DFT results

Formula, Symmetry, Case, Theory, Remark, Result, expt.
Sn2SiGeC4, #115, "substitutional indium on the tin site, 1 in 8", DFT (PBEsol), -, a-axis lattice constant 3.334 Å; c lattice constant 9.627 Å; mean distance between the dopant and its 4 nearest neighbours 2.192 Å; ΔV_atom/V_atom 0.129 %, -
epsilon-GaSe, -, "nanosheet, 1 layer", PBEsol+D3(BJ), -, ionization potential 5.65 eV, GaSe (P-6m2): ionisation energy 5.4 eV (ultraviolet photoemission in ultrahigh vacuum)
NiSi, Pmmn, "(010) surface, 11.4 Å film", vdW-DF2, -, DOS near EF (about ±0.2 eV) 0.343 states/eV per atom, -
AlYO3(11-20), #167, 10.6 Å film, BLYP, -, ionization potential 6.16 eV, -
GaBPAs, #156, "neutral arsenic antisite on the boron site, 36-atom cell", DFT (r2SCAN), -, DOS near EF (about ±0.4 eV) 0.070 states/eV per atom, -
TaNbW2Mo2, Amm2, -, DFT (PBE), doubtful: it includes the strain energy of another functional's geometry, formation energy per atom -0.06 eV per atom, -
CdPb3S4(11-20), #166, 8.2 Å film, PET-OMat-S (machine-learned potential), -, surface energy σ 0.19 J/m2, -
Cd2MgPAs(11-20), #156, 4.2 Å film, revPBE, doubtful: it includes the strain energy of another functional's geometry, surface energy σ 0.37 J/m2, -